Simulation summary

| compound | symmetry | case | experimental value | functional | remark | result |
|---|---|---|---|---|---|---|
| monoclinic Lu2NbVO8 | C2 | - | - | GGA-PBEsol | - | E_onset (α = 10 μm⁻¹) 3.139 eV; reflectance (589 nm) 19.78 %; refractive index at a wavelength of 589 nm 2.602; k at 589 nm 0.000; refractive index at a wavelength of 193 nm 2.350 |
| tetragonal Sc5P4S | I4/mmm | at 9 GPa | - | HSE | - | density of states within about 0.2 eV of the Fermi energy 0.147 states/eV per atom |
| tetragonal Mn4Fe2PbSi | P-4m2 | - | - | r²SCAN | - | density of states within about 0.2 eV of the Fermi energy 0.620 states/eV per atom; spin polarization around the Fermi energy 1.82 %; maximum spin magnetic moment on a single atom 3.210 μB |
| sulvanite NbCu3Te4 | P-43m | - | - | HSE | - | computed band-gap energy 1.48 eV |
| hexagonal HfTiAsB | P63mc | - | - | GGA-PBEsol | without LO-TO splitting | highest-frequency Γ mode without LO–TO splitting 569 cm-1 |
| triclinic C8H10N2Se6 | P1 | - | - | M11 | doubtful | computed band-gap energy 3.98 eV |
| tetragonal ordered Sr0.8Ca0.2S | I4/mmm | - | - | TASK | doubtful | conduction-band effective mass 0.43 m_0 |
| tetragonal CaPt2ZnGe | P4/nmm | - | - | HSE | - | density of states within about 0.2 eV of the Fermi energy 0.378 states/eV per atom; stiffness matrix element C11 129.2 GPa; stiffness matrix element C12 65.09 GPa; stiffness matrix element C13 103.2 GPa; stiffness matrix element C33 181.9 GPa; stiffness matrix element C44 41.82 GPa |
| monoclinic InAlNSb | P21/m | - | - | HSE | doubtful: it includes the strain energy of another functional's geometry | E_f -0.27 eV/atom |
| tetragonal Mg2Zr2PdAuIn2 | P-4m2 | - | - | PBEsol+DMFT | - | maximum long-time d-shell magnetic moment in the paramagnetic phase 0.005 μB; maximum equal-time d-shell moment 0.701 μB; mass enhancement m*/m 1.004 |
| tetragonal YTiPt6 | P4/mmm | - | - | MACE-MPA-0 (machine-learned potential) | - | stiffness matrix element C44 101.8 GPa; ν_VRH 0.321; speed of sound (longitudinal, polycrystalline) 4.505 km s⁻¹; aggregate shear-wave velocity VS 2.312 km s⁻¹; Debye temperature from elastic wave velocities 302.6 K |
| orthorhombic Zr2Sn | Pnma | - | - | GGA-PBEsol | - | V/N 21.6 Å³/atom |
| monoclinic ordered Zn0.25Cd0.75S | Pm | - | - | GGA-PBEsol | - | direction-averaged hole mass mh (harmonic mean) 0.360 m_0; median photon energy hν for optical transitions 5.566 eV |
| defect pyrochlore sodium tantalate | - | - | NaTaO3 (orthorhombic perovskite, Pnma): formation enthalpy -1378 kJ/mol (powder, 298 K, oxide melt solution calorimetry with thermochemical cycle) | MACE-MPA-0+D3(BJ) (machine-learned potential) | - | E_f -2.74 eV/atom |
| trigonal Co6PtGe4 | P3m1 | - | - | PET-OMat-S (machine-learned potential) | - | stiffness matrix element C44 40.02 GPa; ν_VRH 0.376; speed of sound (longitudinal, polycrystalline) 4.708 km s⁻¹; aggregate shear-wave velocity VS 2.100 km s⁻¹; Debye temperature from elastic wave velocities 297.8 K |
| tetragonal MnCu4S5 | I-4 | +2% biaxial strain in the (001) plane | - | HSE | - | net magnetization 0.10 Bohr magnetons per atom |
| tetragonal LaCoGeN | P4/nmm | - | - | PBEsol+DMFT | - | maximum long-time d-shell magnetic moment in the paramagnetic phase 0.168 μB; maximum equal-time d-shell moment 1.399 μB; mass enhancement m*/m 1.286 |
| TiNb2WCo2 | I4mm | -1.5% biaxial strain in the (001) plane | - | r²SCAN | - | (001) out-of-plane strain 1.329 % |
| monoclinic C6Cl4S4 | P21/c | - | - | r²SCAN+D3(BJ) | - | E_f 0.10 eV/atom |
| A15 Nb3Si | - | +2.4% uniaxial strain along [001], other dimensions held | - | PET-OMat-S (machine-learned potential) | - | E_strain 6.371 meV atom⁻¹; uniaxial stress (tension positive) 4.998 GPa |
| rhombohedral SrNbSb2 | R-3m | - | - | r²SCAN | - | V/N 28.1 Å³/atom |
| tetragonal ScTi2Cr3 | P4/mmm | +1.2% biaxial strain in the (001) plane | - | r²SCAN | doubtful | density of states within about 0.4 eV of the Fermi energy 0.752 states/eV per atom; spin polarization around the Fermi energy -47.17 %; maximum spin magnetic moment on a single atom 3.442 μB |
| Cu3Si | Fm-3m | on the lattice of Fe3Si | - | HSE | - | K0 154 GPa |
| rhombohedral Ni2CrTaO6 | R3 | - | - | PBEsol+DMFT | - | maximum long-time d-shell magnetic moment in the paramagnetic phase 2.916 μB; maximum equal-time d-shell moment 3.059 μB |